First-principles data

rSCAN run on molybdenum(VI) oxide, 2D slab, +1.5% equibiaxial in-plane strain finished: ionization potential (IP) = 9.0 eV
PBE+D3 run on LiInPCl in R3m, at 4 GPa finished: mean atomic volume = 20 Å³ per atom
DFT-r2SCAN run on Hf2N in P42/mnm finished: mean atomic volume = 15 Å³ per atom
DFT-PBEsol run on Sr2FeO3Cl in P4/nmm, -3% uniaxial strain along [110] finished: strain averaged over the two transverse directions = 0.960 %
DFT-PBEsol run on CoFe3 in P4/mmm, +1.5% biaxial strain in (001), no Poisson relaxation finished: magnetic moment = 2.3 μB per atom; vs lab value: unstrained CoFe3 (phase not stated): saturation moment per atom 2.5 μB (approximate peak value of Fe-Co alloys near this composition)
DFT-PBEsol run on AuCu3Sn4 in Pmma finished: mean atomic volume = 19 Å³ per atom
DFT-PBEsol run on Nb3MoO8 in C222 finished: theoretical energy gap = 0.0 eV
HSE06+D3(BJ) run on MgZnO2 in R-3m, uniaxial [11-20] strain of -1% finished: theoretical energy gap = 4.0 eV; vs lab value: Mg0.5Zn0.5O (alloy): band gap 4.5 eV (film, metastable solid solution)
r2SCAN+rVV10 run on MgVO3 in Cmcm finished: theoretical energy gap = 1.7 eV
DFT-PBE run on In2GaN2As in P3m1, +2% uniaxial deformation along [0001], cell otherwise fixed finished: avg. NN distance r_NN = 2.217 angstrom, minimum first-shell distance around Ga = 1.966 angstrom, longest Ga bond length in the first coordination shell = 2.208 angstrom
DFT-PBE run on monoclinic sodium hydroxide, ε_biax = +0.75% in the (010) plane finished: CBM effective mass = 0.48 m₀
DFT (LDA) run on Fe2HfTiO6 in R3, P = 1.5 GPa finished: largest single-site spin moment (m_max) = 0.000 μB
PET-OMat-S (machine-learned potential) run on HfZr in P-6m2, ε_biax = +3% in the (0001) plane (remark: without LO-TO splitting) finished: highest optical phonon frequency at Γ = 129 cm-1
DFT-PBE run on ZnSnO3 in R3c finished: theoretical lowest direct band-gap energy E_dir = 1.051 eV; vs lab value: band gap 3.4 eV
DFT-PBEsol run on yttria in P-4m2 finished: incompressibility = 117 GPa; vs lab value: Y2O3 (Ia-3): bulk modulus 148.9 GPa (polycrystal, 99.7% dense, ultrasonic)
PET-OMat-S (machine-learned potential) run on Fe6Co5Ni in Cmmm finished: heat of formation = 0.0 eV per atom
DFT-r2SCAN run on Sc4InBP6 in P3m1 finished: theoretical energy gap = 0.2 eV
DFT-PBE run on silver plumbite in C2/c, -4.5% biaxial strain in (001), no Poisson relaxation (remark: doubtful) finished: m_h* (harmonic average over directions) = 1.003 m₀
optB86b-vdW run on vanadium diarsenide in P6222 (remark: doubtful: it includes the strain energy of another functional's geometry) finished: heat of formation = 0.0 eV per atom
SevenNet-l3i5 (machine-learned potential) run on ZrCrN2 in P4/mmm finished: wavenumber of the lowest-lying optical phonon at the Brillouin zone centre (negative if imaginary) = -182.0 cm-1
DFT-PBE run on GaAlNAs in P3m1, ε_biax = -2% in the (0001) plane finished: density of states N(E) averaged over approximately E_F ± 0.2 eV = 0.136 states/eV per atom, E_strain = 8.126 meV atom⁻¹, ⟨σ_∥⟩ (tension positive) = -3.929 GPa
SevenNet-l3i5 (machine-learned potential) run on zirconium orthosilicate in F-43m finished: mean atomic volume = 24 Å³ per atom; vs lab value: ZrSiO4 (I41/amd): volume 10.99 Å³/atom (diffraction)
DFT-r2SCAN run on WTaCN in Pm, ε_biax = +3% in the (001) plane finished: a = 5.215 angstrom, cell parameter along the b axis = 3.013 angstrom, c lattice constant = 11.39 angstrom, density = 14.51 g cm⁻³, avg. NN distance r_NN = 2.211 angstrom, minimum first-shell distance around W = 2.166 angstrom
DFT-PBE run on Ni3Fe in Pmmn finished: density of states N(E) averaged over approximately E_F ± 0.2 eV = 0.891 states/eV per atom, spin polarization near E_F = -63.79 %, largest single-site spin moment (m_max) = 2.844 μB, energy difference ΔE with respect to the Pm-3m phase = 18.12 meV atom⁻¹; vs lab value: Ni3Fe (phase not stated): ordered moment 2.91 μB (for Fe)